Simulation summary

Compound; Symmetry; Case; Method; Result; experiment
intermetallic Fe3Pt5Al; C2, #5; -; r²SCAN; formation enthalpy -0.4 eV/atom; -
HfZr2Pd3; P4mm; (001) surface, slab: large; r²SCAN; ΔE_H* (r2SCAN) -0.42 eV; -
delta-molybdenum mononitride; P63mc, #186; -; r²SCAN; cell volume per atom 10 A^3/atom; volume = 10.01 Å³/atom (diffraction)
yttrium bismuth manganese oxide (YBi2Mn3O11); Pn-3, #201; (111) surface; r²SCAN; vacuum work function 6.3 eV; -
calcium tin sulfide (Ca5SnS6); P-3m1, #164; -; HSE06+D3; cell volume per atom 22 A^3/atom; -
MAB phase Mo2AlB2; Cmmm, #65; -; PBEsol; B0 251 GPa; -
Fe3NiAl4; Pmma; (100) surface; r²SCAN; γ_surf 2.0 J m-2; -
Cd2ZnGaSbTe3; Pmn21, #31; -; r2SCAN+rVV10; "shear modulus G 20 GPa; elastic modulus 52 GPa"; -